Computed values

| Formula | Space group | Case | Theory | Remark | Result | experiment |
|---|---|---|---|---|---|---|
| Cd3ZnS4 | P-43m | +1% biaxial strain in the (001) plane | r²SCAN | - | theoretical band gap Eg 1.68 eV | - |
| InGa₂SbAs₂ | P3m1, No. 156 | - | PET-OMAD-S (machine-learned potential) | - | B0 54 GPa | - |
| anatase hafnium dioxide | - | - | DFT-LDA | - | atomic volume 13.5 Å3/atom | HfO2 (P21/c): volume = 11.53 Å³/atom (diffraction) |
| ZrWMnOs | I-4m2 | - | GGA-PBE | - | atomic volume 15.7 Å3/atom | - |
| intermetallic HfAu | Pm3̄m, No. 221 | - | r²SCAN | - | electronic density of states near the Fermi level (within about 0.2 eV) 1.145 states/eV per atom; average Fermi velocity 4.158 10⁵ m/s | - |
| K₂TaNbO₆ (potassium tantalum niobium oxide) | R3̄m, No. 166 | - | DFT-LDA | doubtful | harmonic mean of the directional hole effective masses 1.417 m_e | - |
| PdAu | R-3m | +1.2% biaxial strain in the (10-10) plane | EAM (force field) | - | strain energy 2.389 meV per atom; average of the two in-plane principal stresses (tension taken as positive) 1.982 GPa | - |
| ZrTi3Si2Ge2 | Pm | - | GGA-PBEsol | - | formation energy from the elements -0.80 eV per atom | - |
| Sc₂AlN₃ (scandium aluminum nitride) | C2/m, No. 12 | - | PET-OMat-S (machine-learned potential) | - | VRH shear modulus G 143.0 GPa; Young's modulus (Voigt–Reuss–Hill average) 349.5 GPa; highest Gamma-point phonon wavenumber of the calculated cell 672.9 cm⁻¹; E − E(Immm ordering) -7.938 meV per atom | - |
| CdZnSSe | Pmm2 | - | GGA-PBEsol | doubtful | total (electronic + ionic) dielectric constant 10.4 | - |
| CrPt₃Si₄ (chromium platinum silicide) | R3, No. 146 | - | PET-OMat-S (machine-learned potential) | - | elastic stiffness c44 54.63 GPa | - |
| Cu₂InGaO₄ (copper indium gallium oxide) | P3̄m1, No. 164 | +2.4% biaxial strain in the (0001) plane | GGA-PBE | - | lattice strain Δd/d0 of the (0001) planes -1.262 % | - |